{"compound": "10H-SiC", "space_group": "P3m1, no. 156", "system": "at a pressure of 16 GPa", "experimental value": "SiC (phase not stated) at ambient pressure: static permittivity = 10.2 (at low temperatures)", "method": "GGA-PBEsol", "static dielectric constant": 10.3}
{"compound": "alpha-MoTe2", "experimental value": "volume = 24.96 Å³/atom (diffraction)", "method": "r2SCAN+rVV10", "volume [Å³/atom]": 25.8}
{"compound": "HfAl2", "space_group": "P6/mmm", "method": "PET-OMat-S (machine-learned potential)", "volume [Å³/atom]": 17.7}
{"compound": "rhombohedral LiSiNO", "space_group": "R3m, no. 160", "method": "r2SCANh", "calculated band gap [eV]": 5.62}